Formula & Space group & Case & Theory & Remark & Result & measured \\
\hline
anatase-type SnO2 & I4_1/amd & -3% (100) biaxial strain & r2SCAN & doubtful & hole conductivity effective mass (directional harmonic mean) 2.863 m₀ & - \\
LaPdFeGe2 & F222 & - & PBEsol & - & distance from Ge to its farthest first-shell neighbor 2.600 Å & - \\
Y6AlC2Pb & P4/mmm & -1% (001) biaxial strain & PET-OMat-S (machine-learned potential) & - & E_strained − E_unstrained 2.927 meV atom⁻¹; average in-plane normal stress (+ tensile, − compressive) -2.040 GPa & - \\
Zr2Nb3N5 & R-3m & - & r2SCAN & - & theoretical energy band gap 0.0 eV & - \\
cubic CaTiO3 & Pm-3m & P = 8 GPa & BLYP & without LO-TO splitting & highest-frequency Γ mode without LO–TO splitting 605 cm^-1 & - \\
D022 TiAl3 & - & P = 6 GPa & LDA & - & D(E) averaged from about 0.2 eV below to about 0.2 eV above E_F 0.410 states/eV per atom; average Fermi velocity 4.732 10⁵ m/s & - \\
Al5PAs4 & R3m & - & PBEsol & - & average electron effective mass 0.31 m₀ & - \\
TaGe & P6_3/mmc & - & revTPSS & doubtful: it includes the strain energy of another functional's geometry & formation energy from the elements 0.5 eV atom⁻¹ & - \\
δ-WN & P-6m2 & -0.5% biaxial strain in the (11-20) plane & PBEsol & - & average volume per atom 10 Å³ per atom & unstrained WN (P-6m2): volume 10.23 Å³/atom (diffraction) \\
Zr2N2ClBr & Pmm2 & +0.8% (001) biaxial strain & PBE+D3(BJ) & - & E_strained − E_unstrained 1.537 meV atom⁻¹; average in-plane normal stress (+ tensile, − compressive) 1.578 GPa & - \\
Pb2SSe & R-3m & - & LDA & doubtful: it includes the strain energy of another functional's geometry & ΔE relative to Pmmm -7.29 meV atom⁻¹ & - \\
ZrNbC2 & R-3m & - & PBEsol & - & ρ 7.354 g cm⁻³; average distance from each atom to its closest neighbor 2.256 Å; unit-cell edge length a 3.210 Å; unit-cell edge length c 15.80 Å; ⟨d⟩ from the Zr site to its 6 NNs 2.309 Å & - \\
Cd5SSe3Te & Imm2 & - & r2SCAN & - & average volume per atom 29 Å³ per atom & - \\
BaSrTiSnO6 & P42/mmc & - & r2SCAN0 & doubtful: the cells may differ in a second way, such as a distortion that only some of them made, so their differences needn't come from the stated change & theoretical energy band gap 5.3 eV & - \\
Zn2HfSnO6 & R3 & +1.6% (11-20) biaxial strain & PBE0@PBE & - & theoretical E_g^dir 5.143 eV & - \\
MgCuO2 & P3m1 & P3m1 site ordering, fraction of unlike pairs = 38% & PBEsol & - & D(E) averaged from about 0.4 eV below to about 0.4 eV above E_F 0.373 states/eV per atom; DOS spin polarization near E_F -25.64 %; largest on-site spin moment 0.598 μB; relative energy vs. the P3m1 ordering with 25% heteroatomic pairs -63.38 meV atom⁻¹ & - \\
TaPbS2 & P63/mmc & - & r2SCAN & - & D(E) averaged from about 0.2 eV below to about 0.2 eV above E_F 0.309 states/eV per atom & - \\
Hf2ZrTiO8 & Amm2 & - & PBE & doubtful & hole conductivity effective mass (directional harmonic mean) 1.794 m₀ & - \\
ZrWN & P3m1 & constrained to the ZrWC lattice & PW91 & - & theoretical energy band gap 0.0 eV & - \\
MoCrBi4 & C2 & +2% [001] uniaxial strain & PBEsol & - & distance from Mo to its farthest first-shell neighbor 2.831 Å; mean transverse normal strain -0.581 % & - \\
AlWMo2 & P2/m & -0.8% biaxial strain in the (100) plane & EAM (force field) & - & average volume per atom 16 Å³ per atom & - \\
TaNbCo4 & P-3m1 & +1% (0001) biaxial strain & PBE & - & net spin moment 0.4 μB per atom & - \\
CdZnO2 & P-4m2 & -0.75% uniaxial strain along [100] & PBE & - & average volume per atom 14 Å³ per atom & - \\
HfPtS4 & P2/m & - & PBE+D3(BJ) & - & hole conductivity effective mass (directional harmonic mean) 0.579 m₀; G_H 25.09 GPa; Hill-averaged Young's modulus 62.49 GPa; Poisson's ratio (Hill) 0.245 & - \\
Si2CO6 & C2 & -1.2% uniaxial strain along [010] & LDA & - & average volume per atom 10 Å³ per atom & - \\
IrAl3 & R-3m & -1.6% [1-100] uniaxial strain & PBEsol & doubtful & average Fermi velocity 6.380 10⁵ m/s & - \\
Ta5NbP6 & P-6 & - & BLYP & - & average volume per atom 19 Å³ per atom & - \\
PtNi3Ge4 & Pm & - & PBE & - & shortest Pt–neighbor distance in the first coordination shell 2.457 Å; distance from Pt to its farthest first-shell neighbor 2.913 Å & - \\
EuSrNb4O12 & Amm2 & - & PBE+U & - & largest on-site spin moment 6.680 μB & - \\
Li2NbSe2 & Fmm2 & - & r2SCAN & - & D(E) averaged from about 0.4 eV below to about 0.4 eV above E_F 0.633 states/eV per atom; relative energy vs. the P-4m2 ordering with 67% heteroatomic pairs -85.52 meV atom⁻¹ & - \\
LuH2 & Fm-3m & constrained to the LaH2 lattice & r2SCAN & - & D(E) averaged from about 0.2 eV below to about 0.2 eV above E_F 0.242 states/eV per atom; average Fermi velocity 6.505 10⁵ m/s; G_H 24.06 GPa; Hill-averaged Young's modulus 44.60 GPa; elastic stiffness coefficient c11 53.83 GPa; elastic stiffness coefficient c12 -7.45 GPa & - \\
MnI2 & - & freestanding sheet, constrained to the CrI2 lattice & HSE06 & - & theoretical energy band gap 3.1 eV & - \\